Computed values

formula  space group  case  functional  remark  result  expt.
half-Heusler TiPtGe  F-43m  Lu substituting for Ti, 1 in 8  B3PW91  doubtful  net spin moment of the cell 0.250 μB; largest spin moment on one atom 0.028 μB  -
orthorhombic Sn₂Pb₃SeTe₄  Imm2  (010) slab, 12.6 Å thin film  DFT (PBEsol)  -  ionization potential 4.3 eV  -
tetragonal Rh₂TaMg  P4/mmm  -  r2SCAN meta-GGA  -  density of states within about 0.2 eV of the Fermi level 0.707 states/eV per atom; mean Fermi velocity 4.071 10⁵ m/s  -
trigonal Mo₂NaCs₃O₈  P3̄m1  -  r2SCAN meta-GGA  -  lattice constant a 6.330 Å; lattice constant c 8.231 Å  a = 6.344, c = 8.219 Å (powder, 295 K, X-ray diffraction)
VPt3  Pm-3m  -  MS0  -  density of states within about 0.4 eV of the Fermi level 1.034 states/eV per atom; spin polarisation near the Fermi level 66.96 %; largest spin moment on one atom 1.647 μB  VPt3 (phase not stated): ordered moment = 1 μB (for V, 1.7 K, atomically ordered)
monoclinic Ga₂TeSe₄  C2/m  -  DFT-LDA  -  hole mass (harmonic mean over directions) 0.397 m_e  -
monoclinic ordered Sn₀.₁₂₅Ge₀.₄₃₇₅Si₀.₄₃₇₅  Pm  antimony substituting for tin (next to 3 Ge and 1 Si), 1/4 substitution  r2SCAN meta-GGA  -  lattice constant a 6.977 Å; lattice constant b 4.002 Å; lattice constant c 13.16 Å; mean distance from the doped site to its 4 nearest neighbours 2.633 Å; change in volume per atom 0.370 %  -
tetragonal Al₈RhY₂  P4/mmm  zinc substituting for aluminum (site 3 of 3), x_Zn = 6.25%  rev-vdW-DF2  -  density of states within about 0.4 eV of the Fermi level 0.303 states/eV per atom  -
monoclinic Ca₄GeTe₂S₃  C2  -  HSE06 hybrid DFT  -  formation energy -1.6 eV per atom  -
rhombohedral NbInO₃  R3̄  sheet, 4 monolayers  mBEEF  -  computed smallest direct gap 1.205 eV  -
tetragonal Cu₃AgSr₂Sb₄  P4̄m2  neutral vacancy on the strontium sublattice, 40 atoms per supercell, pure elements as reference  PET-MAD-S 1.6 (machine-learned potential)  -  formation energy 3.6 eV  -
orthorhombic Cu₅CoY₆  Immm  -  DFT (PBEsol)  without LO-TO splitting  highest zone-center phonon frequency 178 cm⁻¹  -
rhombohedral TlRuF₆  R3̄m  (112̄0) slab, 7.7 Å thin film  r2SCAN meta-GGA  -  electron affinity 6.6 eV  -
trigonal B₃N₂As  P3m1  tellurium substituting for arsenic (site 2 of 2), 1/8 substitution  r2SCAN meta-GGA  doubtful  density of states within about 0.4 eV of the Fermi level 0.155 states/eV per atom  -
Sc6Ge2N  Fm-3m  -  DFT (PBEsol)  -  volume 18 Å³ per atom  -
monoclinic ordered InP₀.₂₅As₀.₇₅  Cm  -  r2SCAN meta-GGA  -  volume 28 Å³ per atom  -